DFT results

According to PBEsol, TiCo2Al [P4/mmm] (using the TiRu2Al cell parameters) has a net moment of 0.3 μB per atom. When unstrained TiCo2Al (L2_1 Heusler, Fm-3m) is measured, the saturation moment per atom is 0.185 μB. At the PBEsol+U level, Ce2Ir3PdSi4 [P-4m2] shows a net moment of 0.1 μB per atom. At the rev-vdW-DF2 level, MoTiS2Te2 [P-6m2] shows a net moment of 0.0 μB per atom. At the HSE06 level, Mn5SeTe4 [I-4m2] (spins alternating (100) planes) shows a net moment of 0.0 μB per atom. At the CAM-B3LYP level, Rb2NaHoF6 [I4/m] shows a net moment of 0.4 μB per atom. At the HISS level, TiNb2Pb [P4_2/mmc] shows a net moment of 0.3 μB per atom. At the PBEsol level, AgMnTiS4 [Imma] shows a net moment of 0.0 μB per atom. At the HSE06 level, mawsonite (Cu6Fe2SnS8) (biaxially strained by +3% in the (001) plane, cell otherwise fixed) (remark: not the ground state) shows a net moment of 0.5 μB per atom. According to r2SCAN, LiMnN [Pmn2_1] (using the LiFeN cell parameters) has a net moment of 0.4 μB per atom. At the WC level, lead nickel tungstate (Pb2NiWO6) [C2/m] shows a net moment of 0.2 μB per atom. According to PBEsol, VMnFeMg [F-43m] (remark: doubtful) has a net moment of 0.5 μB per atom. According to HSE06, Ag2MnSiS4 [I-42m] (parallel spin configuration) has a net moment of 0.6 μB per atom. According to r2SCAN, perovskite ScVO3 (uniaxially strained by +1% along [010], zero transverse strain) has a net moment of 0.4 μB per atom. At the optB86b-vdW level, TaVSn2Se8 [P-1] shows a net moment of 0.1 μB per atom. According to r2SCAN+SOC, MnPtSn [F-43m] (using the UPtSn cell parameters) has a net moment of 1.4 μB per atom. In the lab, unstrained MnPtSn (C1b, F-43m) shows a saturation moment per atom of 1.17 μB. At the PBEsol level, Fe7Sn [I4/mmm] (-3% uniaxial strain along [001], other dimensions held) shows a net moment of 1.9 μB per atom. According to mBEEF, Fe3Ni2 [P-3m1] (using the Al3Ni2 cell parameters) has a net moment of 2.1 μB per atom. Experimentally, unstrained Fe0.6Ni0.4 (alloy, Fm-3m) has a saturation moment per atom of 1.8 μB (experimental value quoted from Swartzendruber et al.). According to HSE12, Pu2SOF2 [P-4m2] (P-4m2 ordering, 67% unlike pairs) has a net moment of 1.7 μB per atom. At the r2SCAN level, TiMnCrO6 [P312] (remark: not the ground state) shows a net moment of 0.6 μB per atom. At the PBEsol level, Pr2Zr2O5S2 [I4/mmm] (under 2.5 GPa pressure) shows a net moment of 0.4 μB per atom. According to r2SCAN, UCo2Si2 [Fmmm] (biaxially strained by +3% in the (001) plane, cell otherwise fixed) has a net moment of 0.3 μB per atom. At the HSE06 level, CrPt4AuP [P4/mmm] shows a net moment of 0.6 μB per atom. At the BLYP level, YInMn2O7 [Imma] shows a net moment of 0.5 μB per atom. At the SOGGA11 level, Zr2FeZn3 [P63/mmc] shows a net moment of 0.2 μB per atom.